DFT results

According to DFT-LDA, NbMoC2 (Pmm2) (+1% biaxial strain in the (001) plane) has a volume of 10.8 Å³ per atom.

According to SevenNet-l3i5+D3(BJ) (machine-learned potential), ordered GaTe0.25Se0.25S0.5 (P3m1) has a volume of 24.8 Å³ per atom.

At the PET-OMat-S (machine-learned potential) level, Cd2As3I (C2/c) (+3% biaxial strain in the (001) plane) shows a volume of 29.4 Å³ per atom. As measured, unstrained Cd2As3I (C2/c) has a volume of 26.35 Å³/atom (diffraction).

At the vdW-DF-C09 level, Pt2RuTe6 (C2/m) shows a volume of 24.8 Å³ per atom.